Calculated properties

crystal; symmetry; theory; remark; compression modulus [GPa]; experiment
Ga2TeSe; P63mc; rev-vdW-DF2; -; 27; -
AsCuZn; P6_3mc, no. 186; r2SCAN meta-GGA; -; 81; -
C6H8Cl4Hg2N2; P-1; HSE06+D3(BJ); -; 11; -
Ni2Pd; P2/m, no. 10; MACE-MPA-0 (machine-learned potential); -; 186; -
Ag2GaS4Sc; P1, no. 1; PET-MAD-S 1.6 (machine-learned potential); -; 56; -
3R-niobium disulphide; R3m, no. 160; HSE06+D3(BJ); -; 65; bulk modulus = 57 GPa (3-layer polytype, powder X-ray diffraction in a diamond anvil cell to 14 GPa)
TaZrW2C4; P2/m; PET-OMAD-S (machine-learned potential); -; 305; -
Al2Au2Sr; P4/nmm, no. 129; MACE-MPA-0 (machine-learned potential); -; 68; -
Ag2CoSc3; P4/mmm, no. 123; PET-OMat-S (machine-learned potential); -; 88; -
GeNb2Si2Ti3Zr; Amm2, no. 38; PET-MAD-S 1.6 (machine-learned potential); -; 148; -
HfPtS2Se2; Cm, no. 8; r2SCAN+rVV10; -; 35; -
Mo3Te8V; Pmm2, no. 25; r2SCAN+rVV10; -; 37; -
Co5NiTi6; Immm, no. 71; MACE-MPA-0 (machine-learned potential); -; 159; -
Bi2Hf2NiRu; I-42d, no. 122; DFT (PBEsol); -; 133; -
Mo2O8V; P-3m1, no. 164; MACE-MPA-0 (machine-learned potential); doubtful: it relaxed to a cell whose proportions differ from the given one's by over 8%; 21; -
YTaGe; P4/nmm; r2SCAN meta-GGA; -; 114; -